DFT results

With MACE-MPA-0 (machine-learned potential), we obtain for NiAg2In (I4/mmm, #139) an elastic stiffness constant C44 of 36.16 GPa and a νH of 0.406. Experiment gives InSb (F-43m) a volume of 33.85 Å³/atom (diffraction). With PET-MAD-S 1.6 (machine-learned potential), we obtain for InSb (I41/amd, #141) a volume of 27 Å3/atom. With SevenNet-l3i5 (machine-learned potential), we obtain for YNi6P4 (P-6m2, #187) an elastic stiffness constant C44 of 44.41 GPa, a νH of 0.375, a vL (polycrystal) of 6.144 km/s, a polycrystalline transverse sound velocity of 2.745 km/s and an elastic-constant Debye temperature TD of 397.8 K. Calculations on RbScS2 (P63/mmc, #194) with HSE06 yield a theoretical min. direct gap of 3.737 eV. With MACE-MPA-0 (machine-learned potential), we obtain for Ag2Cu3 (R-3m, #166) an elastic stiffness constant C44 of 27.81 GPa, a νH of 0.320, a vL (polycrystal) of 3.948 km/s, a polycrystalline transverse sound velocity of 2.032 km/s and an elastic-constant Debye temperature TD of 271.0 K. Calculations on ScZrRh2 (Fm-3m, #225) with PBEsol yield a lowest ω_opt(Γ) (< 0 if imaginary) of 124.0 1/cm. Calculations on Mg2SnSiN4 (I-4, #82) with mBEEF yield a volume of 12 Å3/atom. Calculations on In3AlSb3As (Cm, #8) (-1.5% [100] uniaxial strain) with PBEsol yield a volume of 31 Å3/atom. Calculations on Hf3ZrN (Pm-3m, #221) with PBEsol yield a volume of 18 Å3/atom. Calculations on Pb3ZnSeTe3 (Amm2, #38) with GFN1-xTB (tight binding) (remark: doubtful: it relaxed to a cell whose proportions differ from the given one's by over 8%) yield a compression modulus of 55 GPa. With SOGGA, we obtain for Mg3ScAg4 (P4/mmm, #123) a heat of formation of -0.2 eV per atom. With PBEsol, we obtain for Ni3Al2Bi (P-6m2, #187) a lowest ω_opt(Γ) (< 0 if imaginary) of 113.4 1/cm. Calculations on CdSnS2 (P4/mmm, #123) with optB88-vdW (remark: without LO-TO splitting) yield a top zone-centre optical mode of 186 1/cm. Calculations on W3S8O (Cmmm, #65) (P = 6 GPa) with r²SCAN (remark: without LO-TO splitting) yield a top zone-centre optical mode of 574 1/cm. With PBEsol, we obtain for CdHgSeTe (Pm, #6) (+1.6% [001] uniaxial strain) (remark: without LO-TO splitting) a top zone-centre optical mode of 169 1/cm. Calculations on Al2Ga2PAs2Sb (P1, #1) with PBEsol yield a directionally averaged hole effective mass (harmonic mean) of 0.170 m_0, a Voigt–Reuss–Hill shear modulus of 39.34 GPa, a Young's modulus (Voigt–Reuss–Hill average) of 99.05 GPa, a maximum zone-centre vibrational frequency of the computational cell of 396.8 1/cm, a mixing energy relative to Ga4PAs2Sb and Al4PAs2Sb in the I-4 structure of 3.819 meV atom⁻¹ and a νH of 0.259. Calculations on PdCu5 (P-62m, #189) (in the PdZn5 lattice) with HSE03 yield a theoretical band gap of 0.0 eV. With OFR2, we obtain for HfZrTiS6 (P312, #149) a directionally averaged hole effective mass (harmonic mean) of 0.706 m_0. With BEEF-vdW, we obtain for CaAlLaAg (P4mm, #99) a theoretical band gap of 0.0 eV. Calculations on PbMnF6 (R-3m) with r²SCAN yield a largest on-site spin moment of 2.565 μB. With GW (G₀W₀@HSE06), we obtain for CsNaPH (P3m1, #156) (P = 2 GPa) a theoretical min. direct gap of 3.243 eV. With HSE06, we obtain for Sn5GeSi3C3 (Cm, #8) ((010)-plane biaxial strain: -1%) a volume of 20 Å3/atom. Calculations on FeRu3Pt4 (I4/mmm, #139) with MACE-MPA-0 (machine-learned potential) (remark: not the ground state) yield a polycrystalline transverse sound velocity of 2.916 km/s and an elastic-constant Debye temperature TD of 396.5 K. Calculations on Ca2PtAuN (P4/mmm, #123) with HSE06 (remark: without LO-TO splitting) yield a top zone-centre optical mode of 756 1/cm.